Computed values

DFT-LDA gives hexagonal Ta4GeAlC2 [P-6m2] a density of states within about 0.2 eV of the Fermi level of 0.393 states/eV per atom. r2SCAN meta-GGA gives Cd3B2Sn3C2 [P-6m2] (-0.8% biaxial strain in the (0001) plane) (remark: doubtful) a density of states within about 0.2 eV of the Fermi level of 0.242 states/eV per atom. rev-vdW-DF2 gives trigonal Ge2Bi2O5 [P-3m1] a density of states within about 0.2 eV of the Fermi level of 0.084 states/eV per atom. DFT (PBE) predicts that ScFeGe [P-62m] (+1.6% uniaxial strain along [0001]) has a density of states within about 0.2 eV of the Fermi level of 0.993 states/eV per atom, a spin polarisation near the Fermi level of -51.40 %, a largest spin moment on one atom of 1.982 μB, an energy relative to the unstrained cell of 1.328 meV/atom and a uniaxial stress, positive in tension of 1.752 GPa. Experiment gives unstrained ScFeGe (hexagonal Fe2P-type, P-62m) an ordered moment of 0.53 μB (single crystal, for Fe, 4 K, single-crystal neutron diffraction). DFT (PBE) gives LaTi2SbO6 [Cm] (at 16 GPa) a density of states within about 0.2 eV of the Fermi level of 0.142 states/eV per atom. r2SCAN meta-GGA gives GaSi2 [P-3m1] (on the lattice of GaAl2) a density of states within about 0.2 eV of the Fermi level of 0.397 states/eV per atom. WC predicts that B2 CoGa has a density of states within about 0.2 eV of the Fermi level of 0.601 states/eV per atom and a mean Fermi velocity of 2.598 10⁵ m/s. DFT (PBE) predicts that monoclinic RuNiCu2 [Cm] has a density of states within about 0.2 eV of the Fermi level of 1.186 states/eV per atom, a mean Fermi velocity of 2.090 10⁵ m/s, a spin polarisation near the Fermi level of -23.83 % and a largest spin moment on one atom of 0.287 μB. DFT (PBEsol) predicts that PtMn3 [Pm-3m] (remark: not the ground state; doubtful) has a density of states within about 0.2 eV of the Fermi level of 1.223 states/eV per atom. DFT (PBEsol) gives cubic VTiO3 [Pm-3m] (4 GPa) a density of states within about 0.2 eV of the Fermi level of 0.750 states/eV per atom, a spin polarisation near the Fermi level of 98.78 % and a largest spin moment on one atom of 2.709 μB. DFT (PBE) predicts that ScIrSi3 [I4mm] (on the lattice of LaIrSi3) has a density of states within about 0.2 eV of the Fermi level of 0.322 states/eV per atom. DFT-LDA gives Se [C2/m] (remark: doubtful) a density of states within about 0.2 eV of the Fermi level of 0.180 states/eV per atom.